Calculated properties

Sc1 Se4 Te1 (space group #12), ultrathin sheet, thickness of 3 layers; mBEEF (remark: doubtful: the cells may differ in a second way, such as a distortion that only some of them made, so their differences needn't come from the stated change); work function: 6.16 eV
Ca2IrB (space group R3m), Ga substituting for B, 1 in 13; BEEF-vdW; density of states within about 0.4 eV of the Fermi level: 0.582 states/eV per atom
Au1 Ba1 S3 Sc1 (space group #63), (110) surface plane, 3.8 Å thick film; DFT-HSE06 (remark: doubtful: it includes the strain energy of another functional's geometry); surface energy: 0.52 J/m2
Ag1 P1 S4 Zn1 (space group #82); DFT-PBEsol; volume: 21.4 Å³/atom; vs experiment: Ag1 P1 S4 Zn1 (Pna21): volume = 20.59 Å³/atom (diffraction)
Ag2 O7 P2 (space group #12), neutral O vacancy (site 2 of 3), calculated in a cell of 33 atoms; DFT-r2SCAN; mean outward shift of the defect site's first shell of neighbours: 0.379 Å; largest shift of a host atom: 0.396 Å
As1 Ge1 Se1 (space group #12); rVV10; volume: 25.9 Å³/atom; vs experiment: As1 Ge1 Se1 (Pnna): volume = 24.94 Å³/atom (diffraction)
silicon monoarsenide (SiAs), ultrathin sheet; DFT-r2SCAN; ionization energy: 5.73 eV
ordered InGa0.5Al0.5Se3 (space group #15); DFT-PBEsol; transverse speed of sound in a polycrystal: 1.673 km/s; elastic Debye temperature: 188.2 K
Br4 Cl2 Ru1 Tl2 (space group #12), (110) surface plane, 17.0 Å thick film; DFT-PBEsol; density of states within about 0.2 eV of the Fermi level: 0.572 states/eV per atom; spin polarisation near the Fermi level: -90.22 %; largest spin moment on one atom: 1.195 μB
Ag1 Cu2 (space group #8), neutral Ag vacancy (site 1 of 3), 36-site supercell, μ_Cu at the Cu-rich limit; MACE-MPA-0 (machine-learned potential); formation energy: 0.96 eV
ordered MnClBr0.5I0.5 (space group #8), neutral antisite Br on the I sublattice, 24-atom host supercell, chemical potentials taken from the elemental phases; rVV10; formation energy: -0.56 eV
Hf2 S6 Ti1, neutral S vacancy in a sheet, calculated in a cell of 36 atoms; HISS; electron affinity: 5.05 eV
As1 Be1 H1 Sr1 (space group #129), neutral O in an interstitial position, calculated in a cell of 32 atoms; DFT-HSE06; calculated widest gap near the Fermi level: 1.723 eV; calculated gap between filled and empty levels: 1.723 eV
Au1 Ni1 Ti2 (space group #99), (110) surface plane, 6.7 Å thick film; DFT-HSE06; density of states within about 0.2 eV of the Fermi level: 0.466 states/eV per atom
Au1 Bi1 Cu1 In1 (space group #156); PET-MAD-S 1.6 (machine-learned potential); volume: 21.8 Å³/atom
La2 Nb1 O5 (space group #87), neutral O vacancy (next to 1 Nb), calculated in a cell of 32 atoms; r2SCAN+D3(BJ); calculated widest gap near the Fermi level: 0.904 eV; calculated gap between filled and empty levels: 0.000 eV
Ag1 Mg1 Sn2 Sr1 (space group #119), (100) surface plane, 9.2 Å thick film; DFT-r2SCAN; mean distance to the nearest neighbour: 2.921 Å; distance between the film's outermost nuclei: 7.460 Å; shortest distance between two atoms: 2.760 Å
ordered In0.8Al0.2As0.2Sb0.8 (space group #44), (100) surface plane, 9.0 Å thick film; DFT-r2SCAN; ionization energy: 4.85 eV
Pd1 Ru3 Sc4 (space group #123), Cu-for-Pd substitution, substitution level 1/4; r2SCAN+SOC (remark: doubtful: it includes the strain energy of another functional's geometry); substitution energy: 1.19 eV
Ge1 La1 Mn1 (space group #129), In-for-Ge substitution, substitution level 1/8; r2SCAN+rVV10 (remark: doubtful: it includes the strain energy of another functional's geometry); substitution energy: 1.06 eV
AgMnSe2 (space group P-3m1), neutral Se vacancy, 36-atom cell; DFT-HSE06; net spin moment of the cell: 37.75 μB; largest spin moment on one atom: 4.461 μB
Sb2 Sn1 Te4 (space group #166), Nb-for-Sn substitution, substitution level 1/4; TM; calculated gap between filled and empty levels: 0.000 eV
TlSe-type InGaTe2 (space group I4/mcm), Se substituting for Ga, 1 in 8; DFT-HSE06 (remark: doubtful: it includes the strain energy of another functional's geometry); substitution energy: 2.84 eV
fcc elemental rhodium; DFT-r2SCAN; lattice constant a: 3.800 Å; vs experiment: a = 3.79 Å (fcc)
Sc4NiCu2Ga (space group R-3m), neutral Ni-on-Ga antisite, 32-atom cell; DFT (LDA); density of states within about 0.4 eV of the Fermi level: 0.755 states/eV per atom
Bi1 In2 Ti5 (space group #139), Tl-for-In substitution, substitution level 1/8; DFT-PBEsol; substitution energy: 0.51 eV
Al7 Ba2 Zn1 (space group #115), Sr-for-Ba substitution, substitution level 1/8; PET-OMAD-S (machine-learned potential); substitution energy: 0.01 eV
RhCu2Al4 (space group Cmmm); PBEsol+DMFT; largest lasting moment of a d shell in the paramagnet: 0.012 μB; largest instantaneous moment of a d shell: 1.091 μB
D022 WNi3, neutral Ni vacancy (site 1 of 2), 36-site supercell, μ_W at the W-rich limit; BEEF-vdW (remark: doubtful: it includes the strain energy of another functional's geometry); formation energy: 1.48 eV
Ag2 Sb1 Sn1 Te4 (space group #10), neutral Ag vacancy (site 1 of 2), 32-atom host supercell, chemical potentials taken from the elemental phases; DFT-PBEsol; formation energy: 0.15 eV
A15 molybdenum, (001) surface plane, 8.1 Å thick film; PET-MAD-S 1.6 (machine-learned potential); surface energy: 2.94 J/m2; vs experiment: Mo (bcc, Im-3m): mean surface energy = 2.2 J/m²
Yb5Cu2Cd (space group Fmmm), Lu substituting for Yb (3-fold site), 1 in 20; SevenNet-l3i5 (machine-learned potential); substitution energy: 0.24 eV